DFT results

crystal & symmetry & case & functional & V/N [Å³/atom] & experimental value \\
\hline
copper germanium selenide & Cmc2$_{1}$ & - & r2SCAN & 21.6 & Cu2GeSe3 (Cc): volume = 21.48 Å³/atom (293 K, diffraction) \\
chrome carbide & Cmcm & +2.4% uniaxial strain along [010] & HSE12 & 8.6 & unstrained Cr3C2 (Pnma): volume = 9.02 Å³/atom (diffraction) \\